Computed values

La4Ir2Rh [C2/m]; HSE06; calculated electronic band gap: 0.00 eV
MgLaRhSi2 [I-4m2], (100) surface, 4.1 Å film; HISS; calculated electronic band gap: 0.00 eV
beta-bismuth fluoride(100) surface, 16.3 Å film; HSE12s; calculated electronic band gap: 5.81 eV
GdScSi [I4/mmm], (100) surface, 8.3 Å film; r2SCAN; calculated electronic band gap: 0.00 eV
In5As2Sb3 [Cm], (010) surface, 9.0 Å film; r2SCAN; calculated electronic band gap: 1.10 eV [experimental value: bulk InAs0.4Sb0.6 (alloy, F-43m): optical gap = 0.1 eV (298 K, approximate composition of gap minimum; may be raised by Moss-Burstein shift, optical absorption)]
La2Ti3MnB4 [#21]; r2SCAN; calculated electronic band gap: 0.00 eV
PbIn2O4 [#227]; HSE06; calculated electronic band gap: 3.14 eV
L12 Pt3Ag [Pm-3m]; HSE06; calculated electronic band gap: 0.00 eV
AlSiO3(10-10) surface [#162], 12.3 Å film; vdW-DF3-opt2; calculated electronic band gap: 3.60 eV
Nb2PdSi2 [P4/mbm]; r2SCAN; calculated electronic band gap: 0.00 eV
Na2Li2SrP2(11-20) surface [#166], 6.6 Å film; r2SCAN; calculated electronic band gap: 1.02 eV
CdZnSSe(100) surface [#31], 4.0 Å film; PBEsol; calculated electronic band gap: 2.52 eV [experimental value: Cd0.5Zn0.5S0.5Se0.5 (wurtzite, P63mc): band gap = 2.45 eV (film, 300 K, optical transmission)]
PdNiZnIn [#216]; HSE06; calculated electronic band gap: 0.00 eV
Y5Cu4Al(101) surface [#123], 10.1 Å film; PBEsol; calculated electronic band gap: 0.00 eV
SrCaAg(100) surface [#107], 9.5 Å film; PBEsol+D3(BJ); calculated electronic band gap: 0.00 eV
InGa4P5 [#119]; OFR2; calculated electronic band gap: 1.45 eV
AuAg4In(11-20) surface [#156], 4.4 Å film; r2SCAN; calculated electronic band gap: 0.00 eV
AgCu7(110) surface [#123], 3.7 Å film; HSE06; calculated electronic band gap: 0.00 eV
Hg3ZnS4(010) surface [#8], 6.1 Å film; HSE06; calculated electronic band gap: 2.03 eV
TiRh5Zn2(100) surface [#139], 9.8 Å film; LDA; calculated electronic band gap: 0.00 eV
La2PAs [#123]; OFR2; calculated electronic band gap: 0.00 eV
BaMg2Si2(100) surface [#139], 9.2 Å film; PBEsol; calculated electronic band gap: 0.00 eV
C49 zirconium disilicide(100) surface, 3.7 Å film; PBEsol; calculated electronic band gap: 0.00 eV [experimental value: bulk ZrSi2 (Cmcm): band gap = 0 eV (metallic, no gap)]
Pb3Sn2Se2Te3(100) surface [#12], 12.8 Å film; r2SCAN; calculated electronic band gap: 0.44 eV
SrPdSi(001) surface [#198], 9.7 Å film; HSE06; calculated electronic band gap: 0.00 eV
Sr2CdO3 [#71]; HSE06; calculated electronic band gap: 1.82 eV
Ir2In3(0001) surface [#164], 16.5 Å film; HISS; calculated electronic band gap: 0.00 eV
Mg2Cd3STe4(010) surface [#8], 6.7 Å film; HISS+SOC; calculated electronic band gap: 2.85 eV
Zr3ZnO [#63]; HSE03; calculated electronic band gap: 0.00 eV
Y3Ir2NiAl3(10-10) surface [#189], 17.9 Å film; HSE06; calculated electronic band gap: 0.00 eV
NiAu2 [C2/m], (001) surface, 20.1 Å film; HISS; calculated electronic band gap: 0.00 eV
copper aluminium diselenide (CuAlSe2) [#160], (11-20) face, 7.9 Å film; HSEsol; calculated electronic band gap: 2.01 eV [experimental value: bulk CuAlSe2 (I-42d): band gap = 2.72 eV (298 K, direct)]